Compound; Symmetry; Case; Functional; Cell volume per atom [Å³/atom]; measured
HfTiSeTe3; Pm; -; rev-vdW-DF2; 27.0; -
TaNbB4; P6/mmm, No. 191; 1 + 1 superlattice; BEEF-vdW; 9.3; -
Ti2TaNbBi2; P2_1/m, No. 11; 2 + 2 superlattice; r²SCAN; 19.7; -
MoPt2-type VNi2; -; -; r²SCAN; 11.1; volume = 11.57 Å³/atom (diffraction)